crystal & space group & case & method & remark & result & observed \\
\hline
Ti$_{3}$C$_{2}$Ge & No. 194 & uniaxial strain ∥ [1-100]: -3%, transverse dimensions constant & DFT-PBE & - & theoretical E$_{g}$ 0.00 eV & unstrained Ti3C2Ge (MAX phase, P63/mmc): band gap 0 eV (a metal, no gap) \\
V$_{5}$O$_{12}$ & No. 5 & - & DFT-PBE & - & average volume per atom 14.5 A^3/atom & - \\
SnSiO$_{4}$ & No. 20 & uniaxial strain ∥ [100]: +0.8% & DFT-PBE & - & theoretical minimum direct energy gap 2.931 eV & - \\
MgZn$_{3}$O$_{4}$ & No. 156 & (0001) in-plane biaxial strain of +2% & rigid-ion Morse (force field) & - & average volume per atom 11.8 A^3/atom & - \\
Cu$_{5}$Cl$_{4}$Br & No. 139 & - & GFN1-xTB (tight binding) & - & conduction-band effective mass 0.28 m_0 & - \\
GeTiO$_{4}$ & No. 164 & P = 2 GPa & DFT-PBE & - & average volume per atom 22.8 A^3/atom & - \\
ferroelectric lithium metaniobate & No. 161 & uniaxial strain ∥ [11-20]: -1% & DFT-PBEsol & - & lattice parameter a 5.129 Å; unit-cell edge length c 13.85 Å; volumetric mass density 4.698 g/cc; average distance from each atom to its closest neighbor 1.911 Å; minimum first-shell distance around Nb 1.876 Å; longest center-to-vertex distance in the Nb coordination polyhedron 2.129 Å & unstrained LiNbO3 (R3c): a = 5.148, c = 13.848 Å (powder XRD); unstrained LiNbO3 (ilmenite, R3c): density 4.628 g/cm³ (single crystal) \\
Ti4Cu5Ni & P4/mmm & - & DFT-PBE & doubtful: it includes the strain energy of another functional's geometry & E$_{f}$ -0.03 eV per atom & - \\
Si3GeSn2 & I-4m2 & at 1 GPa & HSE06@PBE & - & theoretical E$_{g}$ 0.81 eV & - \\
FePtGe$_{2}$ & No. 4 & +2.4% biaxial strain in (001), no Poisson relaxation & PET-OMat-S (machine-learned potential) & - & E$_{strain}$ 11.49 meV atom⁻¹; direction-averaged in-plane stress σ$_{ip}$ (positive for tension) 4.787 GPa & - \\
CdTaVO6 & P-1 & P-1 order with 33% unlike pairs & DFT-r2SCAN & doubtful: it includes the strain energy of another functional's geometry & total energy with respect to the Cm-ordered phase -13.15 meV atom⁻¹ & - \\
Ge$_{2}$InSbTe$_{5}$ & No. 8 & +4.5% biaxial strain in (100), no Poisson relaxation & DFT-PBE & - & average distance from each atom to its closest neighbor 2.808 Å; minimum first-shell distance around Ge 2.743 Å; longest center-to-vertex distance in the Ge coordination polyhedron 3.566 Å & - \\
Mg2Cd2P2BrCl & C2 & - & DFT-PBE & - & average volume per atom 28.9 A^3/atom & - \\
V$_{3}$GeN & No. 63 & - & PET-MAD-S 1.6 (machine-learned potential) & - & average volume per atom 11.7 A^3/atom & - \\
CdPbSe$_{2}$ & No. 156 & in the CdHgSe$_{2}$ lattice & DFT-PBEsol & - & average distance from each atom to its closest neighbor 2.594 Å; mean bond length between the Pb site and its 4 nearest neighbours 2.789 Å & - \\
ScGa$_{2}$AlO$_{6}$ & No. 146 & - & DFT-HSE06 & - & theoretical E$_{g}$ 5.91 eV & - \\
nickel monoarsenide (NiAs) & No. 216 & - & DFT-r2SCAN & - & E$_{f}$ 0.04 eV per atom & NiAs (hexagonal, P63/mmc): formation enthalpy -72 kJ/mol (298 K) \\
Sc3Al2N5 & R-3m & +0.8% biaxial strain in the (0001) plane & DFT-PBE & - & hole effective mass (harmonic mean over directions) 0.446 m_0; E$_{strain}$ 2.001 meV atom⁻¹; direction-averaged in-plane stress σ$_{ip}$ (positive for tension) 4.050 GPa & - \\
Fe4O3F5 & Amm2 & -2.25% uniaxial strain along [010] & DFT-PBE & - & net magnetization 0.04 μB/atom & - \\
cubic perovskite potassium trifluoromagnesate & - & (001) in-plane biaxial strain of +2.4% & DFT-PBE & without LO-TO splitting & ω$_{max}$(Γ) 471 cm-1 & KMgF3 (Pm-3m): highest zone-centre phonon 457 cm⁻¹ (at room temperature, by far-infrared reflectivity, on a single crystal) \\
TiNiGe$_{2}$ & No. 31 & - & PET-OMat-S (machine-learned potential) & - & average volume per atom 14.9 A^3/atom & - \\
La2PbSnO6 & R-3 & on the lattice of La2PbTiO6 & DFT-PBEsol & - & frequency of the lowest Γ-point optical mode (negative values denote imaginary frequencies) 66.10 cm-1; average electronic part of the relative permittivity 5.347; orientationally averaged refractive index in the long-wavelength limit 2.312; n$_{e}$ − n$_{o}$ -0.189 & - \\
Bi$_{2}$RuFeO$_{6}$ & No. 146 & +1% biaxial strain in (0001), no Poisson relaxation & DFT-PBEsol & - & mean density of states in a window of roughly ±0.2 eV centred on E$_{F}$ 0.689 states/eV per atom; spin polarisation of the electronic states near the Fermi level 22.13 %; largest local spin magnetic moment μ$_{spin}$ 3.624 μB; E$_{strain}$ 2.658 meV atom⁻¹; direction-averaged in-plane stress σ$_{ip}$ (positive for tension) 3.886 GPa & - \\
W$_{3}$MoS$_{8}$ & No. 187 & - & PBE+D3(BJ) & - & lattice parameter a 3.153 Å; unit-cell edge length c 24.26 Å; volumetric mass density 7.188 g/cc; average distance from each atom to its closest neighbor 2.405 Å; minimum first-shell distance around S 2.400 Å; longest center-to-vertex distance in the S coordination polyhedron 2.407 Å & - \\